First-principles data

PET-MAD-S 1.6 (machine-learned potential) predicts that Li6Mg5Al intermetallic [#156] has a second-order elastic constant C44 of 13.00 GPa, a Poisson's ratio from the Hill-averaged bulk and shear moduli of 0.293, a polycrystalline longitudinal elastic wave velocity vl of 6.088 km s⁻¹, a transverse elastic wave velocity in the polycrystal of 3.296 km s⁻¹ and a ΘD (elastic) of 402.5 K.

Measurements on Ba2CaWO6 (I4/m) find a band gap of 3.6 eV (powder, diffuse reflectance). PBE+U gives Ba2CaWO6 (barium calcium tungstate) [#87] a calculated direct band gap of 2.924 eV.